First-principles data

We ran HSE06 on NaAuSe2 (C2/m) and found that its computed band gap is 0.0 eV. When tetragonal Ti3Mo2Cu intermetallic (P4/mmm) is calculated with HISS, the computed band gap is 0.0 eV. When hexagonal BaAu3Ni2 intermetallic (P6/mmm) is calculated with PBEsol, the computed band gap is 0.0 eV. When monoclinic CsAlS2 (cesium aluminum sulfide) (C2/c) (uniaxial strain ε = -0.75% along [010]) is calculated with HSE06, the computed band gap is 4.5 eV. When tetragonal Pu3Al intermetallic (P4mm) (+3.6% isotropic strain within the (001) plane) is calculated with PBEsol, the computed band gap is 0.0 eV. When Ge9Si2C (P3m1) is calculated with HSE06, the computed band gap is 0.0 eV. We ran HSE06 on orthorhombic Cs2Ag2HfS4 (cesium silver hafnium sulfide) (C222) and found that its computed band gap is 3.0 eV. When monoclinic MnZnF4 (manganese zinc fluoride) (C2/c) is calculated with r2SCAN50, the computed band gap is 8.9 eV. We ran HISS on Sn2Si4C5Ge (Pmm2) (at 5 GPa) and found that its computed band gap is 0.0 eV. When a sheet of PbI2 is calculated with WC, the computed band gap is 2.4 eV. We ran mBEEF on Ce2MnRuSi2 (P-4m2) and found that its computed band gap is 0.0 eV. When rhombohedral SnGeSc4S8 (R3m) is calculated with PBEsol, the computed band gap is 0.7 eV. When tetragonal Ba4Zn6TlCdSn8 (I-42m) is calculated with r2SCAN, the computed band gap is 0.0 eV. We ran HSE06 on rock-salt ScP (Fm-3m) and found that its computed band gap is 0.0 eV. Experimentally, it has a band gap of 1.1 eV. When tetragonal Rb2O8IBr (I-4m2) (at a pressure of 10 GPa) is calculated with HSE06, the computed band gap is 4.8 eV. We ran vdW-DF-cx on cubic Ir7Zn intermetallic (Fm-3m) and found that its computed band gap is 0.0 eV. When tetragonal ZrCd2Sb (zirconium cadmium antimonide) (I-4m2) (fixed ZrZn2Sb cell) is calculated with MS-PBEl, the computed band gap is 0.0 eV. We ran r2SCAN on TiVRh (P2/c) (-1.5% biaxial strain in the (001) plane) and found that its computed band gap is 0.0 eV. We ran HSE06+D3(BJ) on orthorhombic Lu2SeO5 (Aem2) (fixed Bi2SeO5 cell) and found that its computed band gap is 5.6 eV. When HgPb3Se2Te2 (Cmmm) is calculated with HSE06, the computed band gap is 0.0 eV. When tetragonal UIr2Ge2 (uranium iridium germanide) (I4/mmm) (+1% isotropic strain within the (001) plane) is calculated with HSEsol (remark: not the ground state), the computed band gap is 0.0 eV. We ran evGW0@PBEsol on trigonal BaSbAsO6 (P-31m) and found that its computed band gap is 5.4 eV. We ran MGGAC on monoclinic AuCl3 (gold chloride) (P21/c) (at a pressure of 1 GPa) and found that its computed band gap is 1.6 eV. We ran LDA on rhombohedral Sr3V2O8 (strontium vanadium oxide) (R-3m) (+1.5% isotropic strain within the (0001) plane) and found that its computed band gap is 3.6 eV. Experimentally, unstrained Sr3V2O8 (R-3m) has a band gap of 3.45 eV (powder, 295 K, UV-visible diffuse reflectance).